Simulation summary

1. Heusler TiPd2Sn [Fm-3m]: DFT (r2SCAN) density of states N(E) averaged over approximately EF ± 0.2 eV 0.572 states/eV per atom, mean Fermi speed 3.741 10⁵ m/s
2. rhombohedral lithium aluminium oxide (LiAlO2) [R-3m]: DFT (r2SCAN) formation energy from the elements -2.79 eV atom⁻¹; vs experiment: LiAlO2 (P41212): formation enthalpy -1190 kJ/mol (298 K, Kubaschewski's thermochemical tables)
3. monoclinic ordered Ta0.25Nb0.75B [Cm]: DFT (PBEsol) density of states N(E) averaged over approximately EF ± 0.2 eV 0.248 states/eV per atom, Voigt–Reuss–Hill shear modulus 216.8 GPa, Young's modulus (Voigt–Reuss–Hill average) 518.5 GPa, ν (Hill average) 0.196, speed of sound (longitudinal, polycrystalline) 7.839 km s⁻¹, transverse elastic wave velocity in the polycrystal 4.820 km s⁻¹
4. Sr2AlO3H [I4mm], -1.5% biaxial strain in the (110) plane: DFT (r2SCAN) energy relative to the unstrained structure 4.703 meV atom⁻¹, average of the two in-plane principal stresses (tension taken as positive) -4.016 GPa
5. tetragonal LaPdSi [I4_1md], ε = +2.25% along [110], all other strain components zero: hybrid DFT (HSE06) density of states N(E) averaged over approximately EF ± 0.2 eV 0.463 states/eV per atom, energy relative to the unstrained structure 4.741 meV atom⁻¹, uniaxial normal stress (compression negative) 2.923 GPa
6. AlSiCN [P3m1], +3% biaxial strain in the (11-20) plane: hybrid DFT (HSE06) calculated minimum direct band gap 4.651 eV
7. cubic Lu3AlO [Pm-3m]: hybrid DFT (HSE06) volume per atom 19.5 Å^3/atom
8. orthorhombic ordered Ba2Sb0.5P0.5 [Cmcm]: DFT (r2SCAN) formation energy from the elements -1.00 eV atom⁻¹
9. trigonal InB2AsSb2 [P3m1]: BEEF-vdW incompressibility 37 GPa
10. tetragonal AuInTe2 [I-42d]: PBEsol+SOC incompressibility 50 GPa
11. TeO3 [R-3c], +1% uniaxial strain along [0001]: DFT (r2SCAN) energy relative to the unstrained structure 0.788 meV atom⁻¹, uniaxial normal stress (compression negative) 2.212 GPa
12. tetragonal VMo5Al2 [P-4m2]: DFT (PBEsol) incompressibility 231 GPa
13. trigonal Na2SrS2 [P-3m1], constrained to the Na2BaS2 lattice: DFT (r2SCAN) nearest-neighbor distance averaged over all atoms 2.892 Å, mean bond length between the Sr site and its 6 nearest neighbours 3.153 Å
14. monoclinic Na2SnZrSe4 [P2/m]: DFT (PBEsol) Voigt–Reuss–Hill shear modulus 25.02 GPa, Young's modulus (Voigt–Reuss–Hill average) 61.91 GPa, ν (Hill average) 0.237, speed of sound (longitudinal, polycrystalline) 3.853 km s⁻¹, transverse elastic wave velocity in the polycrystal 2.262 km s⁻¹, θD from the mean sound velocity 257.8 K
15. tetragonal SrLa2S2F4 [I4/mmm], -0.5% biaxial strain parallel to (001): AM05 energy relative to the unstrained structure 0.540 meV atom⁻¹, average of the two in-plane principal stresses (tension taken as positive) -0.763 GPa
16. orthorhombic C4N6 [Cmce], at 2 GPa: r2SCAN+D3(BJ) volume per atom 12.0 Å^3/atom; vs experiment: C4N6 (Cmce) at ambient pressure: volume 14.21 Å³/atom (150 K, diffraction)
17. rhombohedral rubidium hexachlorohafnate (Rb2HfCl6) [R-3]: MACE-MPA-0 (machine-learned potential) formation energy from the elements -2.13 eV atom⁻¹
18. tetragonal ScTi5W2Zn4 [I4/mmm]: DFT (PBEsol) density of states N(E) averaged over approximately EF ± 0.4 eV 0.916 states/eV per atom, spin polarisation in the vicinity of the Fermi level -0.98 %, highest spin magnetic moment among all atomic sites 0.312 Bohr magnetons
19. cubic Cd3GeN [Pm-3m]: hybrid DFT (HSE06) volume per atom 19.0 Å^3/atom
20. monoclinic Sr2Hf3S8 [C2/m], at 4 GPa: DD-r2SCANH calculated minimum direct band gap 3.044 eV
21. triclinic ordered Ba2GeSe0.5S3.5 [P1]: RS-DDH calculated minimum direct band gap 3.749 eV
22. tetragonal copper cadmium germanium selenide: HSE12 calculated minimum direct band gap 1.202 eV; vs experiment: band gap 1.2 eV (tetragonal stannite, single crystal, 300 K, optical absorption)
23. rhombohedral HfCoNiSi3 [R3m], -1% biaxial strain parallel to (0001): hybrid DFT (HSE06) volume per atom 14.2 Å^3/atom
24. monoclinic ordered K1.5Rb0.5LiBi [Pm]: hybrid DFT (HSE06) calculated VBM–CBM gap 0.80 eV